| compound | space group | system | functional | remark | result | experiment |
|---|---|---|---|---|---|---|
| MgSn | P4/mmm | (212) surface | r²SCAN | - | work function 3.89 eV | - |
| LaCO | C2/m | - | r²SCAN+rVV10 | - | formation energy -2.15 eV/atom | formation enthalpy -2.313 eV/atom (CO equilibrium pressure over La2O3 + C) |
| La₂O | P4/mmm | - | r²SCAN | - | computed band gap 0.00 eV | - |
| CuNaSe₂ | P2₁/c | temperature: 300 | r²SCAN+rVV10 | - | lattice thermal conductivity in its best direction at 300 K by the Boltzmann equation in r2SCAN 1.00 W/(m K); mean lattice thermal conductivity with one isotope of each element at 300 K by the Boltzmann equation in r2SCAN 0.81 W/(m K); share of the heat-carrying phonons' scattering that is by four-phonon collisions at 300 K by the Boltzmann equation in r2SCAN 16.7 %; free path beyond which half of the heat is carried at 300 K by the Boltzmann equation in r2SCAN 21.6 nm; lattice thermal conductivity along a at 300 K by the Boltzmann equation in r2SCAN 0.52 W/(m K); lattice thermal conductivity along b at 300 K by the Boltzmann equation in r2SCAN 1.00 W/(m K) | - |
| Ga₂BeO₄ | R3̄ | - | r²SCAN | - | shear modulus 58 GPa; Young's modulus 155 GPa | - |
| Sc₂O₂S | P3̄m1 | - | Boltzmann equation in the hybrid HSE06 | - | share of the lattice thermal conductivity that is tunnelling between modes at 300 K by the Boltzmann equation in HSE06 1.00 %; ratio of the best direction's lattice thermal conductivity to the worst's at 300 K by the Boltzmann equation in HSE06 1.46; lattice thermal conductivity in its worst direction at 300 K by the Boltzmann equation in HSE06 10.95 W/(m K); mean width of the phonons, as a share of their frequency, at 300 K by the Boltzmann equation in HSE06 1.30 %; mean lattice thermal conductivity in HSE06 at 300 K 14.3 W/(m K) | - |
| Ga₂Zn₃Cu₄ | P4/mmm | - | phonons alone in r²SCAN, at 300 K | - | mean free path of electrons at 300 K in r2SCAN 13.5 nm | - |
| ZnPdSc | Pnma | - | r²SCAN | - | mean linear thermal expansion at 300 K in the full quasi-harmonic approximation by r2SCAN 14.4 10⁻⁶/K; share of the positive part of the expansion at 300 K that modes with a negative Grüneisen parameter cancel, by r2SCAN 1 %; mismatch between 21 × 10⁻⁶/K and the mean linear thermal expansion at 300 K by r2SCAN 7.6 10⁻⁶/K | - |
| NbAl2 | Pnma | - | r²SCAN | - | formation energy -0.42 eV/atom | - |
| MoHfN₂ | P6₃/mmc | (101̄2) slab | r²SCAN | - | work function 3.92 eV | - |
| Ga₄GeSb₂Se | I4̄2m | - | r²SCAN, without spin-orbit coupling, over all directions | - | electron effective mass 0.05 m_e | - |
| SrHfB₂O₆ | R3̄ | (0001) slab | r²SCAN | - | surface energy 0.89 J/m2 | - |
| TlLuTe2 | R-3m | - | r²SCAN+rVV10 | - | formation energy -1.15 eV/atom | - |
| CaO₃ | Aea2 | temperature: 300 | HSE | - | lattice thermal conductivity along c at 300 K by the Boltzmann equation in HSE06 3.08 W/(m K) | - |
| Rh₆ScP₄ | P6̄ | - | r²SCAN, from the optical spectrum | - | plasma energy of the free electrons 2.05 eV | - |
| α-TiY₂O₅ | - | - | r²SCAN+rVV10 | - | magnetic moment 0.00 μB/atom | - |
| Al₅Ag₅Sr₂ | Pmmm | - | anisotropic Eliashberg theory in r²SCAN | - | superconducting temperature by anisotropic Eliashberg theory in r2SCAN, with any correction for spin-orbit coupling 0.4 K | - |
| Ag2W2O7 | P-1 | - | r²SCAN | - | formation energy -1.75 eV/atom | - |
| Dy2MgTiO6 | P21/c | - | r²SCAN+rVV10 | 4f moments left out | magnetic moment 0.00 μB/atom | - |
| Cu₂GeTeS₂ | Imm2 | - | HSE | - | computed least direct gap 1.27 eV; computed band gap with spin-orbit coupling 1.07 eV; density 5.10 g/cm³; energy above competing phases 7 meV/atom | - |
| zincblende MgTe | - | - | Boltzmann equation in r²SCAN+rVV10 | - | ratio of the best direction's lattice thermal conductivity to the worst's at 300 K by the Boltzmann equation in r2SCAN 1.00; lattice thermal conductivity in its worst direction at 300 K by the Boltzmann equation in r2SCAN 15.24 W/(m K); mean width of the phonons, as a share of their frequency, in r2SCAN with dispersion forces at 300 K 0.8 %; mean lattice thermal conductivity at 300 K by the Boltzmann equation in r2SCAN 15.24 W/(m K) | - |
| PdYF₆ | P1̄ | - | r²SCAN+rVV10 | - | formation energy -2.90 eV/atom | - |
| Ba₂NaO | Cmme | (041) slab | r²SCAN+rVV10 | - | surface energy 0.32 J/m2 | - |
| MgCd2S3 | Cmc21 | - | a switching path (energies and Berry phases in r²SCAN) | - | ideal switching field 23.4 MV/cm | - |
| FeSrSbO₅ | C2/c | - | HSE06, on the structure from r²SCAN+U | - | electronic permittivity 3.70 | - |
| LiIr3 | Imm2 | (001) surface | r²SCAN | - | surface energy 2.34 J/m2 | - |
| La₂SeS₂ | P3̄m1 | temperature: 300 | Boltzmann equation in the hybrid HSE06+D3 | - | mean lattice thermal conductivity at 300 K by the Boltzmann equation in HSE06 4.47 W/(m K); lattice thermal conductivity in its worst direction at 300 K by the Boltzmann equation in HSE06 4.20 W/(m K); ratio of the best direction's lattice thermal conductivity to the worst's at 300 K by the Boltzmann equation in HSE06 1.19; mean width of the phonons, as a share of their frequency, at 300 K by the Boltzmann equation in HSE06 1.60 %; share of the lattice thermal conductivity that is tunnelling between modes at 300 K by the Boltzmann equation in HSE06 2.00 % | - |
| antifluorite Na₂O | - | - | r²SCAN0, of the electrons alone, at long wavelengths | - | birefringence 0.000; refractive index 1.594 | - |
| Sn₄Cu₃CaO₁₂ | Im3̄ | - | harmonic phonons (r²SCAN+U, with PBEsol+U's Born charges) | - | root-mean-square displacement of Cu along one axis at 298 K by r2SCAN+U 0.0689 Å; mean frequency of Cu's vibrations by r2SCAN+U 212 cm⁻¹; lowest frequency by r2SCAN+U among the optical phonons at the zone's centre and the waves that double the cell 83 cm⁻¹ | - |
| hexagonal CdTe | - | - | HSE | - | computed band gap 1.61 eV | CdTe (P63mc): band gap 1.47 eV (film, UV-Vis absorption) |
| cubic Mg₂Si | - | temperature: 900, bands: hse06 | Boltzmann transport with scattering in proportion to the density of states (r²SCAN's bands fitted to HSE06's, with spin-orbit coupling) | - | Seebeck coefficient without doping at 900 K, with scattering in proportion to the density of states -221 μV/K | - |
| ZrLu₂O₅ | C2/c | - | a fit to the RPA's screening (on r²SCAN's bands) | - | inverse range of the screening 1.42 Å⁻¹ | - |